SevenNet-0 (machine-learned potential) gives rhombohedral sodium niobate [R3c] (under uniaxial strain of +1.5% in the [0001] direction) a volume of 12.7 Å³/atom. In experiments on unstrained NaNbO3 (R3c), the volume is 11.93 Å³/atom (84 K, diffraction).
rigid-ion Morse (force field) predicts that CoZnO2 [P3m1] (+1.2% biaxial strain in the (0001) plane) has a volume of 11.9 Å³/atom.
MACE-MPA-0 (machine-learned potential) gives strontium niobium tin oxide (Sr₂NbSnO₆) [I4/m] a volume of 13.8 Å³/atom.
DFT (PBEsol) gives the Ca-Hf-Mn-Bi compound Ca₂HfMnBi₄ [P-4m2] a volume of 26.9 Å³/atom.
DFT (PBEsol) predicts that ZrW3TiC5 [R3m] (-2.4% biaxial strain in the (0001) plane) has a volume of 10.4 Å³/atom.
DFT (PBEsol) gives Cs2LiInCl6 [R-3m] (-1.6% biaxial strain in the (0001) plane) a volume of 26.7 Å³/atom. Experimentally, unstrained Cs2LiInCl6 (R-3m) has a volume of 28.02 Å³/atom (diffraction).
DFT (PBE) predicts that lautite (CuAsS) [Pnma] (-1% (001) biaxial strain) has a volume of 19.9 Å³/atom. Measurements on unstrained CuAsS (Pnma) find a volume of 19.35 Å³/atom (298 K, diffraction).
PET-OMat-S (machine-learned potential) gives purple plague (AuAl₂) (P = 6 GPa) a volume of 17.6 Å³/atom. Experimentally, AuAl2 (Fm-3m) at ambient pressure has a volume of 18.00 Å³/atom (diffraction).
DFT (PBEsol) gives the Nb-W compound Nb₂W₃ [Fmmm] (-1.5% (001) biaxial strain) a volume of 16.0 Å³/atom.
PET-OMAD-S (machine-learned potential) predicts that TiRuV₄W₂O₂₀ [Pm] (under uniaxial strain of -1.2% in the [001] direction) has a volume of 15.3 Å³/atom.
DFT (PBEsol) predicts that In₂As₂AlP₅ [R3m] has a volume of 22.7 Å³/atom.
DFT (PBEsol) predicts that Ge₆TeSe₅ [Cm] (under uniaxial strain of -1.2% in the [001] direction) has a volume of 22.4 Å³/atom.
PET-OMAD-S (machine-learned potential) gives indium aluminum gallium oxide (In₂AlGaO₆) [Cm] a volume of 11.4 Å³/atom.
DFT-LDA gives Ge₃Si₂C [Imm2] (under uniaxial strain of +1.5% in the [001] direction) a volume of 17.2 Å³/atom.
DFT (PBEsol) gives the Ni-Tl compound NiTl₄ [Im-3m] (P = 2 GPa) a volume of 24.3 Å³/atom.
DFT (PBEsol) predicts that titanium niobium silicide (TiNbSi₂) [Cmmm] (+2.4% (001) biaxial strain) has a volume of 15.3 Å³/atom.